ordered Si0.125Ge0.875 in P-43m, cubic ((110) in-plane biaxial strain of +2%, no out-of-plane cell relaxation) was studied in Tersoff (force field) (remark: without LO-TO splitting), where its highest phonon wavenumber at q = 0 (without LO–TO splitting) equals 396 cm-1. BiLi2SbF12 in P-1, triclinic was studied in DFT-PBEsol (remark: without LO-TO splitting), where its highest phonon wavenumber at q = 0 (without LO–TO splitting) equals 609 cm-1. Within PET-OMat-S (machine-learned potential), ReO3-type MoO3 in Pm-3m, cubic (constrained to the ReO3 lattice) (remark: without LO-TO splitting) is found to have a highest phonon wavenumber at q = 0 (without LO–TO splitting) of 541 cm-1. Experimentally, unstrained MoO3 (Pnma) has a highest zone-centre phonon of 1004 cm⁻¹ (298 K, b_u Mo-O stretch, infrared). Within RPBE, alpha-NiS in P63/mmc (+1% biaxial strain in the (0001) plane) (remark: without LO-TO splitting) is found to have a highest phonon wavenumber at q = 0 (without LO–TO splitting) of 281 cm-1. In the lab, unstrained NiS (R3m) shows a highest zone-centre phonon of 370 cm⁻¹ (Raman). Within DFT-PBE, zinc-blende ZnSe (+0.5% (001) biaxial strain) (remark: without LO-TO splitting) is found to have a highest phonon wavenumber at q = 0 (without LO–TO splitting) of 194 cm-1. In the lab, unstrained ZnSe (zinc blende, F-43m) shows a highest zone-centre phonon of 205 cm⁻¹ (powder, 300 K, Raman scattering). TiGe2O6 in C2, monoclinic was studied in DFT (r2SCAN) (remark: without LO-TO splitting), where its highest phonon wavenumber at q = 0 (without LO–TO splitting) equals 975 cm-1. AuRb in Pm-3m, cubic was studied in PET-OMAD-S (machine-learned potential) (remark: without LO-TO splitting), where its highest phonon wavenumber at q = 0 (without LO–TO splitting) equals 73 cm-1. Within MACE-MPA-0+D3(BJ) (machine-learned potential), GaAuCl4 in C2/m, monoclinic (remark: without LO-TO splitting) is found to have a highest phonon wavenumber at q = 0 (without LO–TO splitting) of 267 cm-1. CuCdS2 in R3m, rhombohedral was studied in MACE-MPA-0 (machine-learned potential) (remark: without LO-TO splitting), where its highest phonon wavenumber at q = 0 (without LO–TO splitting) equals 298 cm-1. A sheet of C (+2.4% biaxial strain in its plane) was studied in DFT-PBE (remark: without LO-TO splitting), where its highest phonon wavenumber at q = 0 (without LO–TO splitting) equals 1427 cm-1. Within SevenNet-0 (machine-learned potential), SnTi2SrO6 in Fm-3m, cubic (remark: without LO-TO splitting) is found to have a highest phonon wavenumber at q = 0 (without LO–TO splitting) of 789 cm-1. Na2BaMgP2O8 in P-3m1 was studied in DFT-PBEsol (remark: without LO-TO splitting), where its highest phonon wavenumber at q = 0 (without LO–TO splitting) equals 1094 cm-1. GeSb2SeTe3 in R3m, rhombohedral was studied in PET-MAD-S 1.6 (machine-learned potential) (remark: without LO-TO splitting), where its highest phonon wavenumber at q = 0 (without LO–TO splitting) equals 161 cm-1. Within PET-OMAD-S (machine-learned potential), a sheet of AgP2BiS6 (constrained to the AgP2BiSe6 lattice) (remark: without LO-TO splitting) is found to have a highest phonon wavenumber at q = 0 (without LO–TO splitting) of 548 cm-1. zinc-blende InSb was studied in PBEsol+D3(BJ) (remark: without LO-TO splitting), where its highest phonon wavenumber at q = 0 (without LO–TO splitting) equals 182 cm-1. Experiment gives it a highest zone-centre phonon of 179.6 cm⁻¹ (zincblende, 300 K, polarized micro-Raman). SrGeO3 in R32, rhombohedral (at a pressure of 10 GPa) was studied in DFT-PBE (remark: without LO-TO splitting), where its highest phonon wavenumber at q = 0 (without LO–TO splitting) equals 770 cm-1. Within SevenNet-l3i5 (machine-learned potential), In2SbF in P4/nmm, tetragonal (remark: without LO-TO splitting) is found to have a highest phonon wavenumber at q = 0 (without LO–TO splitting) of 196 cm-1. Sn2PdLi in Fm-3m, cubic was studied in WC (remark: without LO-TO splitting), where its highest phonon wavenumber at q = 0 (without LO–TO splitting) equals 303 cm-1. VTiGe2Si2 in F222, orthorhombic was studied in PET-OMAD-S (machine-learned potential) (remark: without LO-TO splitting), where its highest phonon wavenumber at q = 0 (without LO–TO splitting) equals 421 cm-1. ordered Sn0.25Si0.75 in P-4m2, tetragonal (+2% (110) biaxial strain) was studied in SevenNet-0 (machine-learned potential) (remark: without LO-TO splitting), where its highest phonon wavenumber at q = 0 (without LO–TO splitting) equals 407 cm-1. Sr2TiRuO6 in I4/m was studied in MACE-MPA-0 (machine-learned potential) (remark: without LO-TO splitting), where its highest phonon wavenumber at q = 0 (without LO–TO splitting) equals 697 cm-1. Zn3Ge2 in P4/mbm, tetragonal was studied in PET-OMat-S (machine-learned potential) (remark: without LO-TO splitting), where its highest phonon wavenumber at q = 0 (without LO–TO splitting) equals 180 cm-1. GeSi3 in R3m (-0.75% biaxial strain in the (0001) plane) was studied in DFT-PBEsol (remark: without LO-TO splitting), where its highest phonon wavenumber at q = 0 (without LO–TO splitting) equals 499 cm-1. When Si0.75Ge0.25 (diamond-type random alloy, Fd-3m) is measured, the highest zone-centre phonon is 502 cm⁻¹ (film, 300 K, Raman scattering). Within PBE+D3(BJ), Se in P3121, trigonal (+1% uniaxial strain parallel to [0001]) (remark: without LO-TO splitting) is found to have a highest phonon wavenumber at q = 0 (without LO–TO splitting) of 200 cm-1. In experiments on unstrained Se (trigonal, P3121), the highest zone-centre phonon is 233 cm⁻¹ (vibrational spectroscopy).